monoclinic ZnBeGe2N4 (space group Pm, no. 6) by r2SCANh => volume per atom 10.2 Å³/atom
monoclinic manganese(III) fluoride (MnF3) (space group C2/c, no. 15) by r2SCAN+U => mass density 3.67 g/cm³, energy relative to competing phases -92 meV/atom [experimental value: density 3.701 g/cm³ (monoclinic, VF3 type, powder, 291 K, X-ray diffraction)]
Ta3W2C4 (space group P-3m1) by r2SCAN => ΔEf -0.43 eV atom⁻¹
orthorhombic TaNbOs (space group Cmmm, no. 65) by r2SCAN => volume per atom 16.5 Å³/atom
monoclinic Sc2TiO5 (space group Cc, no. 9) by r2SCAN+rVV10 => calculated band-gap energy 3.61 eV
rhombohedral MnVF6 (space group R-3, no. 148) by r2SCAN => mass density 3.55 g/cm³, energy relative to competing phases -18 meV/atom, energy of cohesion 4.73 eV atom⁻¹
RbAgCl3 (space group I4/mmm) by r2SCAN+rVV10 => volume per atom 25.8 Å³/atom
orthorhombic RbAuTeO6 (space group Imma, no. 74) by HSE06 => calculated smallest direct band-gap energy Eg,dir 2.04 eV
monoclinic titanium trichloride (TiCl3) (space group C2/m, no. 12) by r2SCAN+rVV10 => max. atomic moment 0.76 Bohr magnetons, saturation magnetic polarisation Js 0.13 T, E(lowest non-FM order) − E(FM) 0.0 meV per magnetic atom
hexagonal Li4BrF3 (space group P-62c, no. 190) by r2SCAN => mass density 2.34 g/cm³, energy relative to competing phases 83 meV/atom
UNBr (space group P4/nmm) by r2SCAN => volume per atom 21.9 Å³/atom [experimental value: volume 20.61 Å³/atom (diffraction)]
orthorhombic NiTiTa2O8 (space group Cmm2, no. 35) by PBE => mass density 7.29 g/cm³, energy relative to competing phases 39 meV/atom, energy of cohesion 6.79 eV atom⁻¹
Gd6PdGa2 (space group Immm) by r2SCAN => volume per atom 27.2 Å³/atom
orthorhombic MnBe2P2 (space group Ibam, no. 72) by r2SCAN+rVV10 => max. atomic moment 3.79 Bohr magnetons, saturation magnetic polarisation Js 0.00 T, E(lowest non-FM order) − E(FM) -293 meV per magnetic atom
Li5Ga2Al3O10 (space group R3m) by r2SCAN => mass density 4.12 g/cm³, energy relative to competing phases 40 meV/atom, energy of cohesion 5.26 eV atom⁻¹
Rb2RaMgBr6 (space group Fm-3m) by r2SCAN+rVV10 => mass density 3.84 g/cm³, energy relative to competing phases 123 meV/atom, energy of cohesion 3.36 eV atom⁻¹
orthorhombic CoSeBr (space group Pmmn, no. 59) by r2SCAN+rVV10 => ΔEf -0.40 eV atom⁻¹
cubic Pr2Mn2O7 (space group Fd-3m, no. 227) by r2SCAN+U => ΔEf -2.71 eV atom⁻¹
PbTiO3 (space group Fd-3m) by PBE => net spin moment 0.00 μB per atom
orthorhombic Ca4Co9O18 (space group Pbam, no. 55) by a learned potential, on a structure that the potential relaxed and DFT didn't => mean atomic volume of the structure optimised with a machine-learned potential and not with DFT 10.00 Å³/atom, energy of formation ΔEf from a machine-learned interatomic potential at the geometry optimized with that potential rather than DFT -1.749 eV atom⁻¹, energy relative to competing phases from a machine-learning potential, on a geometry optimized with the potential but not with DFT 140 meV/atom
BaAg2Si2 (space group I4/mmm), no spin by r2SCAN => volume per atom 21.8 Å³/atom
rhombohedral FeVMoO7 (space group R-3, no. 148) by r2SCAN+U => mass density 2.96 g/cm³, energy relative to competing phases 33 meV/atom
trigonal Ca5S4Br2 (space group P-3m1, no. 164) by r2SCAN+rVV10 => net spin moment 0.00 μB per atom
rhombohedral gadolinium(III) telluride (Gd2Te3) (space group R-3, no. 148) by r2SCAN+rVV10 => ΔEf -1.55 eV atom⁻¹